At the DFT-PBEsol level, SrMg3 (P63/mmc) shows a mean atomic volume of 29.1 A^3/atom.

According to rev-vdW-DF2, Sn4S2SeTe (Pm) has a mean atomic volume of 27.8 A^3/atom.

According to PET-MAD-S 1.6 (machine-learned potential), Mo4ZrN5 (Immm) has a mean atomic volume of 10.6 A^3/atom.

Measurements on ZnKNaO2 (P21/c) at ambient pressure find a volume of 15.13 Å³/atom (diffraction). According to SevenNet-l3i5 (machine-learned potential), ZnKNaO$_2$ (No. 107) (at p = 7.5 GPa) has a mean atomic volume of 15.8 A^3/atom.

At the DFT-PBE level, L21-AlNi$_2$Ti shows a mean atomic volume of 12.8 A^3/atom.

According to DFT-PBE, WNb (Pm-3m) has a mean atomic volume of 17.0 A^3/atom.

In the lab, SiC (R3m) shows a volume of 10.35 Å³/atom (diffraction). At the DFT-PBEsol level, SiC (No. 166) shows a mean atomic volume of 10.9 A^3/atom.

According to GFN1-xTB (tight binding), ordered W$_{0.5}$Mo$_{0.5}$S$_2$ (No. 12) (at p = 3 GPa) has a mean atomic volume of 16.5 A^3/atom.

Experimentally, GaCuO2 (R-3m) has a volume of 11.32 Å³/atom (diffraction). At the PBE+D3(BJ) level, 2H delafossite GaCuO$_2$ shows a mean atomic volume of 11.2 A^3/atom.

According to DFT-PBE, L12 AuPd$_3$ has a mean atomic volume of 15.9 A^3/atom.

Measurements on SiO2 (P3221) at ambient pressure find a volume of 12.58 Å³/atom (298 K, diffraction). At the vdW-DF level, SiO2 (I41/amd) (at 4 GPa) shows a mean atomic volume of 8.9 A^3/atom.

At the DFT (LDA) level, NbTeF2 (P4/mmm) (+2.4% biaxial strain in the (001) plane) shows a mean atomic volume of 22.1 A^3/atom.